crystal	space group	system	theory	remark	result	experimental value
orthorhombic PdMg4Y	#51	-	r²SCAN	-	ρ(300 K) for 8 nm × 8 nm wire (r2SCAN, SOC-corrected where applicable) 27.6 μΩ·cm; τ_Drude (300 K, r2SCAN, SOC-corrected where applicable) 13.4 fs; phonon-limited resistivity at 77 K from the Ziman formula (r2SCAN, including any spin-orbit correction) 4.02 μΩ·cm; plasma frequency (r2SCAN, with any SOC correction) 3.99 eV; temperature coefficient of the phonon-limited resistivity at room temperature (r2SCAN, with any spin-orbit correction) 0.358 % per K; resistivity anisotropy ρ_max/ρ_min (r2SCAN, with any spin-orbit correction) 2.36	-
tetragonal MnCuTlS2	#119	-	r²SCAN	-	bulk modulus 43 GPa	-
PdV2O6	P-1	-	r2SCAN+U	-	computed direct band gap 1.00 eV	-
trigonal AlSiP	#156	donors: 5, acceptors: 5, bias: 0.3	Kwant, on bands from HSE06 with spin-orbit coupling	or more, for an indirect gap, without phonons	area-specific tunnel resistance at V = 0 5 log₁₀ of Ω cm²	-
orthorhombic GaSr2N	#62	-	HSE	without scattering by electrons; metallic, and in good metals electrons carry most of the heat; the lattice part leaves out scattering by electrons, so may be too high	lattice thermal conductivity κ_a at room temperature (Boltzmann transport, HSE06 hybrid functional) 1.47 W/mK; lattice thermal conductivity κ_b at room temperature from HSE06 BTE calculations 2.01 W/mK; lattice part of the thermal conductivity parallel to c at room temperature (Boltzmann transport theory, HSE06 hybrid DFT) 1.49 W/mK; average isotopically pure lattice thermal conductivity at room temperature (BTE, HSE06) 1.66 W/mK; highest principal lattice thermal conductivity at room temperature from the Peierls–Boltzmann equation with the HSE06 hybrid functional 2.01 W/mK	-
monoclinic InSe2	#12	-	r2SCAN's bands fitted to HSE06's (with spin-orbit coupling)	-	SOC-included HSE06 gap of the input bands 0.87 eV	-
monoclinic CdHg2S3	#9	-	an optimally tuned hybrid (PBE-based)	-	tuned fraction of short-range exact exchange 28.5 %; spread of the Wannier function used for tuning 2.52 Å²	-
orthorhombic UNa2TeO7	#40	-	Boltzmann equation in r2SCAN	-	wave-like tunneling fraction of the lattice thermal conductivity at room temperature from the Boltzmann transport equation with r2SCAN 28.51 %; κ_L anisotropy (max/min) at room temperature from the r²SCAN phonon BTE 1.71; lowest directional κ_L at room temperature (r2SCAN, phonon BTE) 1.04 W/mK; mean relative spectral width of the phonon modes at room temperature from Boltzmann transport theory at the r²SCAN level 6.10 %; mean κ_lat at room temperature obtained by solving the phonon Boltzmann equation with r2SCAN force constants 1.46 W/mK	-
Sc2AlSi	Amm2	-	r²SCAN	-	λ⟨ω²⟩ (r2SCAN, with any SOC correction) 193 meV²; α²F-weighted log-average phonon energy from r2SCAN, including any correction for SOC 24.0 meV; pair-breaking current density in the absence of defects 0.00 MA/cm²	-
Mn2V3O8	C2/m	-	r2SCAN+rVV10	-	bulk modulus 160 GPa	-
Sc4HfN5	I4/mmm	-	r²SCAN	-	density 6.25 g/cm³; ΔE vs. competing phases 16 meV atom⁻¹; cohesive energy per atom 6.82 eV atom⁻¹; DOS at the Fermi level 0.13 per eV per atom	-
CdZn2Se3	Imm2	-	r2SCAN+rVV10	-	density 5.48 g/cm³; ΔE vs. competing phases 7 meV atom⁻¹; cohesive energy per atom 2.92 eV atom⁻¹	-
Y3Co8Sn4	P63mc	-	r²SCAN	-	elastic shear modulus 48 GPa; Young's modulus of elasticity 127 GPa	-
rhombohedral Ti2MnMgO6	#146	-	Boltzmann equation in r2SCAN	without scattering by spins	κ_L anisotropy (max/min) at room temperature from the r²SCAN phonon BTE 1.14; lowest directional κ_L at room temperature (r2SCAN, phonon BTE) 7.53 W/mK; mean κ_lat at room temperature obtained by solving the phonon Boltzmann equation with r2SCAN force constants 8.25 W/mK; isotropically averaged lattice contribution to the thermal conductivity for a crystallite size of 50 nm at room temperature (DFT, r2SCAN) 4.3 W/mK	-
tetragonal ordered Mg0.5Cd0.5Te	#115	-	Boltzmann equation in r2SCAN	-	wave-like tunneling fraction of the lattice thermal conductivity at room temperature from the Boltzmann transport equation with r2SCAN 1.00 %; κ_L anisotropy (max/min) at room temperature from the r²SCAN phonon BTE 1.16; lowest directional κ_L at room temperature (r2SCAN, phonon BTE) 5.38 W/mK; mean relative spectral width of the phonon modes at room temperature from Boltzmann transport theory at the r²SCAN level 1.20 %; average lattice thermal conductivity at room temperature (r2SCAN) 5.9 W/mK	-
monoclinic Ti2Bi5O12	#12	(1 1 -2) surface plane	r²SCAN	-	vacuum work function 5.5 eV	-
rhombohedral Y6TeO12	#148	-	phonons at Γ and the response to a field (r2SCAN)	-	static permittivity entered in the AMSET transport calculation 14.0; effective PO phonon energy ħω_PO 67 meV	-
half-Heusler CoTiSb	#216	temperature: 300	Boltzmann equation in the hybrid HSE06	-	orientationally averaged κ_ph at room temperature from the BTE with HSE06 force constants 26.87 W/mK; lowest directional lattice thermal conductivity at room temperature from the Boltzmann transport equation with HSE06 26.87 W/mK; lattice thermal conductivity anisotropy ratio κ_max/κ_min at room temperature (BTE, HSE06) 1.00; average phonon linewidth-to-frequency ratio at room temperature from the Boltzmann transport equation with HSE06 0.40 %; relative coherence contribution to the lattice thermal conductivity at room temperature (BTE, HSE06) 0.00 %	thermal conductivity 19 W/(m K) (polycrystal, 295 K)
Pb3O2Se	Cmcm	(100) surface	r²SCAN	-	surface energy per unit area 0.1 J m⁻²	-
BiMg2O4	C2/m	-	r²SCAN	-	V/N 13 Å^3/atom	-
tetragonal CuTl2Br4	#123	-	r2SCAN with the gap of HSE06, with independent particles	-	k (film, λ = 193 nm) 1.43; n (film, λ = 193 nm) 2.33	-
NbV2S	I-42m	-	r²SCAN	-	bulk modulus 207 GPa	-
orthorhombic V2CuSrO7	#62	-	r2SCAN+U	the magnetic order is undecided	max. atomic moment 0.72 Bohr magnetons; μ_0M 0.08 T; energy by which FM order is favored over the best competing order 0.0 meV per magnetic atom	-
cubic PdSr	#221	spin-orbit: if heavy	r²SCAN	-	α²F-weighted log-average phonon energy from r2SCAN, including any correction for SOC 7.8 meV; λ⟨ω²⟩ 14.3 meV²	-
gamma-CaSO4	#180	-	r²SCAN	-	formation enthalpy -2.4 eV atom⁻¹	formation enthalpy -340.64 kcal/mol (α, soluble)
tetragonal GaInCu2Te4	#82	-	r2SCAN's bands fitted to HSE06's (with spin-orbit coupling)	-	SOC-included HSE06 gap of the input bands 0.94 eV	-
ScAl3N4	Amm2	-	DD-RSH-CAM	-	computed lowest direct band-to-band transition energy minus band gap in DD-RSH-CAM 0.21 eV	-
rhombohedral InRb	#166	-	r2SCAN+rVV10	-	magnetic moment 0.0 Bohr magnetons per atom	-
monoclinic MoLuO4	#13	-	r2SCAN0	-	formation enthalpy -2.9 eV atom⁻¹	-
LiNbO3-type TiZnO3	#161	-	r²SCAN	-	density 5.22 g/cm³; ΔE vs. competing phases 35 meV atom⁻¹; cohesive energy per atom 5.55 eV atom⁻¹	TiZnO3 (R-3): density 5.16 g/cm³
cubic Tl3Gd	#221	-	GGA-PBEsol	-	max. current spin polarization P_max over all directions (e–ph scattering only) 0.00 %; absolute value of the average spin polarisation of the phonon-limited current 0.00 %; intrinsic (phonon-limited) resistivity along the easy transport direction at room temperature 18.89 μΩ·cm	-
Cd4TeS3	P-43m	-	an optimally tuned hybrid (PBE-based)	-	tuned fraction of short-range exact exchange 34.6 %; spread of the Wannier function used for tuning 3.46 Å²	-